Computed values

We ran EAM (force field) on CoCuAl (F-43m) and found that its shear modulus (Hill average) is 4.50 GPa, its Young's modulus (Hill average) is 13.34 GPa, its elastic constant C11 is 126.8 GPa, its elastic constant C12 is 106.6 GPa and its elastic constant C44 is 2.44 GPa.
We ran GGA-PBEsol on the (101̄0) surface of wurtzite aluminum arsenide (13.9 Å film) and found that its surface energy is 0.71 J/m².
When Al substituting for Si (8-fold site) in Ca5Si3 (Fmmm) (1 in 12) is calculated with GGA-PBE (remark: doubtful), the density of states within about 0.4 eV of the Fermi level is 0.459 states/eV per atom.
We ran r2SCAN+D3(BJ) on a sheet of Hf2ZrTiN4Br4 (Fmm2) (1 layer) and found that its hole mass (harmonic mean over directions) is 0.398 m_e.
When a two-dimensional structure of trigonal SnSSe (P3m1, no. 156) (3 layers) is calculated with PBE+D3(BJ), the mean electron mass is 0.37 electron masses.
When W2Mo5 (C2/m) is calculated with GGA-PBE, the density of states within about 0.2 eV of the Fermi level is 0.581 states/eV per atom, the shear modulus (Hill average) is 128.5 GPa and the Young's modulus (Hill average) is 333.1 GPa.
We ran GGA-PBEsol on the (001) surface of monoclinic Co₂CuAl (C2/c, no. 15) (8.3 Å film) and found that its density of states within about 0.2 eV of the Fermi level is 1.037 states/eV per atom, its spin polarisation near the Fermi level is -48.80 % and its largest spin moment on one atom is 1.381 μB.
When a two-dimensional structure of hexagonal hafnium diselenide (P6₃/mmc, no. 194) (2 layers) is calculated with PBE+D3(BJ), the ionization potential is 6.07 eV.
We ran HSE on a film with its surfaces parallel to the (100) planes of WRuO₄ (about 10 Å thick ({110} on the underlying tetragonal axes), with Se for the outermost O) and found that its net moment is 0.21 μB per atom.
We ran SevenNet-0 (machine-learned potential) on orthorhombic FeAlF₅ (Immm, no. 71) and found that its volume is 12.3 Å³ per atom. Experimentally, FeAlF5 (Immm) has a volume of 11.71 Å³/atom (diffraction).
We ran GGA-PBE on Ge replacing Al (GeAl) in tetragonal RuAl₂ (P4/mmm, no. 123) (1 in 16) (remark: doubtful: it includes the strain energy of another functional's geometry) and found that its substitution energy is 0.70 eV.
When hexagonal Na₆ZnSe₃S (P6₃mc, no. 186) is calculated with PET-OMat-S (machine-learned potential), the elastic constant C44 is 12.09 GPa, the highest zone-centre vibration of the computed cell is 266.1 cm⁻¹, the energy of mixing from Na6ZnSe4 and Na6ZnS4 in the P63mc structure is 1.871 meV/atom, the Poisson's ratio (Hill average) is 0.312, the longitudinal speed of sound in a polycrystal is 3.778 km/s and the transverse speed of sound in a polycrystal is 1.976 km/s.
When MnCoIn2 (P4/mmm) is calculated with LDA, the density of states within about 0.4 eV of the Fermi level is 1.015 states/eV per atom, the spin polarisation near the Fermi level is -57.50 % and the largest spin moment on one atom is 3.523 μB.
When triclinic W₂VMoSi₈ (P1̄, no. 2) is calculated with PET-OMAD-S (machine-learned potential), the shear modulus (Hill average) is 159.3 GPa, the Young's modulus (Hill average) is 378.4 GPa, the highest zone-centre vibration of the computed cell is 425.5 cm⁻¹ and the energy of mixing from WMoSi4 and WVSi4 in the C2/m structure is -1.248 meV/atom.
We ran PW91 on tetragonal WGeSi (I4mm, no. 107) and found that its density of states within about 0.2 eV of the Fermi level is 0.158 states/eV per atom and its mean Fermi velocity is 4.980 10⁵ m/s.
We ran LDA on B substituting for C (site 1 of 3) in monoclinic Nb6C5 (C2/m) (6.67% B) and found that its density of states within about 0.4 eV of the Fermi level is 0.312 states/eV per atom.